ZB indium phosphide
functional: PET-OMat-S+D3(BJ) (machine-learned potential)
mean atomic volume: 26 A^3/atom
measured: volume 25.03 Å³/atom (diffraction)

rhombohedral NaScS₂ [R3̄m]
functional: PET-OMAD-S (machine-learned potential)
mean atomic volume: 20 A^3/atom

trigonal NiAl₂ [P3̄m1]
functional: r2SCAN
mean atomic volume: 13 A^3/atom

tetragonal sodium plumbite (Na₂PbO₂) [I4/mmm]
functional: PBEsol
mean atomic volume: 16 A^3/atom

beta1-Cu3Al [Fm-3m]
functional: r2SCAN
mean atomic volume: 12 A^3/atom

rock-salt LaP [Fm-3m], at 2 GPa
functional: MACE-MPA-0 (machine-learned potential)
mean atomic volume: 27 A^3/atom
measured: LaP (Fm-3m) at ambient pressure: volume 27.34 Å³/atom (diffraction)

trigonal AgSb [P3m1]
functional: PET-OMat-S (machine-learned potential)
remark: doubtful: it relaxed to a cell whose proportions differ from the given one's by over 8%
mean atomic volume: 25 A^3/atom

Rh [Fm-3m], at 10 GPa
functional: PET-OMAD-S (machine-learned potential)
mean atomic volume: 13 A^3/atom
measured: Rh (Fm-3m) at ambient pressure: volume 13.75 Å³/atom (diffraction)

rhombohedral Nb₂VB₆ [R3̄m]
functional: PBE
mean atomic volume: 9 A^3/atom

Pb3Se2Te [P-3m1]
functional: PBEsol
mean atomic volume: 30 A^3/atom

Cu3Au-type PdCu₃
functional: vdW-DF-cx
mean atomic volume: 12 A^3/atom
measured: volume 12.56 Å³/atom (diffraction)

cubic Cd₃HgSe₄ [P4̄3m]
functional: Stillinger-Weber (force field)
mean atomic volume: 28 A^3/atom